Computed values

When a neutral oxygen vacancy (V(O)) (next to 1 Hf and 1 Zr) in tetragonal Hf3ZrO8 in I-42m (24-atom cell) is calculated with RPBE, the theoretical widest gap in the density of states around EF is 2.533 eV and the theoretical HOMO-LUMO energy gap ΔEHL is 1.163 eV.
We ran HSE06@PBE on a neutral oxygen vacancy (V(O)) (4-fold site) in M'-yttrium tantalate in P2/c (24-atom cell) and found that its theoretical widest gap in the density of states around EF is 3.135 eV and its theoretical HOMO-LUMO energy gap ΔEHL is 2.135 eV. Measurements on YTaO4 (P2/c) find an optical gap of 5.1 eV (at an unstated temperature, from absorption and luminescence, on a powder).
We ran PBEsol on a nanosheet of molybdenum(IV) sulfide (under -2.4% of biaxial strain in its plane) and found that its theoretical widest gap in the density of states around EF is 1.808 eV and its theoretical HOMO-LUMO energy gap ΔEHL is 1.808 eV.
We ran r²SCAN on a neutral Zn vacancy (site 1 of 2) in Mg2CdZnO4 in Cm (32-atom cell) and found that its theoretical widest gap in the density of states around EF is 1.952 eV and its theoretical HOMO-LUMO energy gap ΔEHL is 0.000 eV.
When an arsenic-on-silicon substitution (As(Si)) (site 5 of 9) in trigonal GeSi3 in P3m1 (1 in 27) is calculated with PBEsol, the theoretical widest gap in the density of states around EF is 0.258 eV and the theoretical HOMO-LUMO energy gap ΔEHL is 0.000 eV.
We ran HSE06@PBE on a neutral Te vacancy (next to 3 Mo) in WMoTe4 in P-6m2 (24-atom cell) and found that its theoretical widest gap in the density of states around EF is 0.627 eV and its theoretical HOMO-LUMO energy gap ΔEHL is 0.627 eV.
When SnSi2Ge3 in I-4m2 is calculated with PBE0, the theoretical widest gap in the density of states around EF is 1.560 eV and the theoretical HOMO-LUMO energy gap ΔEHL is 1.560 eV.
We ran PBE on Mg6S4SeTe in P3m1 and found that its theoretical widest gap in the density of states around EF is 1.277 eV and its theoretical HOMO-LUMO energy gap ΔEHL is 1.277 eV.
When a neutral sulfur vacancy (V(S)) (site 3 of 3) in monoclinic CdZn3S3Se in Cm (under +1.6% of biaxial strain in the (001) plane (on the ordered crystal's own axes), 32-atom cell) is calculated with LDA, the theoretical widest gap in the density of states around EF is 1.211 eV and the theoretical HOMO-LUMO energy gap ΔEHL is 1.211 eV.
When a carbon-on-nitrogen substitution (C(N)) in cubic germanium(IV) nitride in I-43d (6.25% C) is calculated with HSE06@PBE, the theoretical widest gap in the density of states around EF is 2.169 eV, the theoretical HOMO-LUMO energy gap ΔEHL is 2.169 eV, the net spin magnetic moment per cell is 1 μ_B and the largest on-site spin moment is 0.236 μ_B.
We ran HSE06 on a neutral zinc vacancy (V(Zn)) (site 1 of 3) in trigonal CdZn3O4 in P3m1 (32-atom cell) and found that its theoretical widest gap in the density of states around EF is 1.155 eV, its theoretical HOMO-LUMO energy gap ΔEHL is 0.211 eV, its net spin magnetic moment per cell is 2 μ_B and its largest on-site spin moment is 0.413 μ_B. Experiment gives CdZn3O4 (alloy, P63mc) a band gap of 2.46 eV (film, near-band-edge luminescence).
We ran PBE0@PBE on Ge substituting for Sn in rutile SnO2 in P42/mnm (1 in 8) and found that its theoretical widest gap in the density of states around EF is 3.498 eV and its theoretical HOMO-LUMO energy gap ΔEHL is 3.498 eV. In experiments on undoped SnO2 (rutile, P42/mnm), the band gap is 3.6 eV (direct, low temperature).